First-principles data

Experiment gives unstrained Se (P3221) a smallest direct gap of 1.95 eV (at an unstated temperature).
Q: What does LDA+SOC give for trigonal Se in P3221, no. 154 (ε_biax = -0.5% in the (0001) plane)?
A: The calculated minimum direct band gap is 0.729 eV.

Task: estimate the r²SCAN result for FeGaBa2O4F2 in I4/mmm, no. 139.
Answer: total magnetic moment per atom 0.50 μ_B/atom

Q: What does PET-OMat-S (machine-learned potential) give for SiNb2N3 in P-3m1, no. 164?
A: The min. optical phonon freq. at Γ (imag. as negative) is 64.28 cm-1.

Q: What does PBEsol give for ordered AlP0.5As0.5 in P3m1, no. 156 ((11-20) plane strained biaxially by -4.5%, remaining dimensions unchanged)?
A: The calculated band gap is 0.91 eV.

Q: What does PBE give for Ag2In in Cm?
A: The mean atomic volume is 19.7 Å³ per atom.

Q: What does PBE give for cubic perovskite PbCsF3 (ε_biax = -0.75% in the (001) plane) (remark: doubtful; without LO-TO splitting)?
A: The top zone-centre optical mode is 172 cm-1.

Q: What does SevenNet-l3i5+D3(BJ) (machine-learned potential) give for AsAlO3 in R3m (at 4.5 GPa)?
A: The mean atomic volume is 10.9 Å³ per atom.

Q: What does PBEsol give for TaTi2HfSi4 in Pmmm, no. 47 (P = 16 GPa)?
A: The D(E) averaged from about 0.2 eV below to about 0.2 eV above E_F is 0.476 states/eV per atom.

Task: estimate the PBE result for Co3RuSi4 in R3, no. 146.
Answer: mean atomic volume 11.6 Å³ per atom

Measurements on BN (hexagonal layered, P63/mmc) find a smallest direct gap of 6.36 eV (film, 300 K, photocurrent excitation spectroscopy).
Q: What does PBE0 give for h-BN (P = 4.5 GPa)?
A: The calculated minimum direct band gap is 5.125 eV.

Task: estimate the HSE06 result for TiSnSrBaO6 in F-43m, no. 216 (P = 5 GPa).
Answer: calculated band gap 4.93 eV

Q: What does LDA give for Ca2TiCrO6 in P4/mmm?
A: The total magnetic moment per atom is 0.19 μ_B/atom.

Task: estimate the r²SCAN result for Sn3SrBa2O9 in P4/mmm, no. 123 (remark: doubtful: it includes the strain energy of another functional's geometry).
Answer: formation energy per atom -2.47 eV atom⁻¹

Task: estimate the PBEsol result for PdNdCd in P-62m, no. 189.
Answer: mean atomic volume 22.3 Å³ per atom

As measured, unstrained In0.5Ga0.5P (alloy, F-43m) has a band gap of 1.9 eV (295 K).
Task: estimate the GW (G₀W₀@PBE) result for ordered In0.5Ga0.5P in P3m1, no. 156 (+1% strain applied along the [11-20] axis).
Answer: calculated minimum direct band gap 1.280 eV

Q: What does LAK give for SnLi2Mg in Fm-3m, no. 225?
A: The D(E) averaged from about 0.2 eV below to about 0.2 eV above E_F is 0.214 states/eV per atom and the average electron speed at the Fermi level is 8.737 10⁵ m/s.

Q: What does PET-OMat-S (machine-learned potential) give for an atomically thin sheet of ordered WSe0.5Te1.5 (uniaxial strain ε_yy = +1.5%, y in-plane and ⊥ shortest lattice vector)?
A: The min. optical phonon freq. at Γ (imag. as negative) is 70.60 cm-1.

Q: What does PW91 give for wurtzite CdSe (ε_biax = -0.8% in the (0001) plane) (remark: without LO-TO splitting)?
A: The top zone-centre optical mode is 184 cm-1.

Q: What does r²SCAN give for CrLi2Cs2O4 in P-1, no. 2?
A: The total magnetic moment per atom is 0.22 μ_B/atom.

Q: What does PBE give for NiCoGeSi in Pm, no. 6 (ε_biax = -1% in the (001) plane)?
A: The D(E) averaged from about 0.4 eV below to about 0.4 eV above E_F is 0.416 states/eV per atom, the strain energy is 2.064 meV per atom and the average in-plane normal stress (+ tensile, − compressive) is -2.649 GPa.

Task: estimate the r²SCAN result for SnZrBa2O6 in P4/mmm, no. 123.
Answer: formation energy per atom -3.09 eV atom⁻¹

Task: estimate the SCAN result for AlAgCoTi in P4mm, no. 99 (ε_biax = -3.6% in the (001) plane).
Answer: calculated band gap 0.00 eV

Task: estimate the MACE-MPA-0+D3(BJ) (machine-learned potential) result for wurtzite GaAs in P63mc, no. 186 (+0.75% strain applied along the [0001] axis).
Answer: min. optical phonon freq. at Γ (imag. as negative) 67.32 cm-1

Q: What does PBEsol give for ordered Mg0.25Cd0.25Zn0.5O in Amm2, no. 38 (+0.8% strain applied along the [010] axis)?
A: The directionally averaged hole effective mass (harmonic mean) is 0.476 mₑ, the strain energy is 0.158 meV per atom and the tension-positive uniaxial stress is 0.754 GPa.

Q: What does PBE+D3(BJ) give for WMoS3Te in P3m1?
A: The min. optical phonon freq. at Γ (imag. as negative) is 30.69 cm-1.

Task: estimate the HSE06@PBE result for Sn2SbS2Br3 in Cmc21, no. 36 (in the unit cell of Sn2SbS2I3).
Answer: calculated band gap 1.39 eV

Measurements on PbTiO3 (macedonite, P4mm) find a formation enthalpy of -1198.7 kJ/mol (298.15 K).
Q: What does TPSS give for PbTiO3 in I4/mcm (remark: doubtful: it includes the strain energy of another functional's geometry)?
A: The formation energy per atom is -2.36 eV atom⁻¹.

Task: estimate the LDA result for Ga2YSc3N6 in Cm, no. 8.
Answer: calculated minimum direct band gap 1.985 eV

Task: estimate the PBEsol result for C15 Au2Na.
Answer: mass per unit volume 11.68 g/cm³

Task: estimate the PBE+D3(BJ) result for ordered TiSTe0.5Se0.5 in P3m1, no. 156 (in the unit cell of Sn2S2TeSe).
Answer: average distance from each atom to its closest neighbor 2.563 Å and avg. NN distance at the Ti site (6 neighbors) 2.611 Å

Q: What does PBEsol give for InScLuN3 in Imm2, no. 44?
A: The min. optical phonon freq. at Γ (imag. as negative) is 107.5 cm-1, the orientationally averaged electronic relative permittivity ε_r,∞ is 9.600 and the zero-frequency electronic refractive index (directional average) is 3.098.

Q: What does PBE give for AlVC2 in P3m1 (-1% biaxial strain in the (0001) plane)?
A: The a-axis lattice constant is 3.345 Å, the unit-cell parameter c is 9.309 Å, the mass per unit volume is 3.752 g/cm³, the average distance from each atom to its closest neighbor is 1.926 Å, the distance from aluminum to the closest atom in its first coordination shell is 1.941 Å and the first-shell Al bond distance (max.) is 2.140 Å.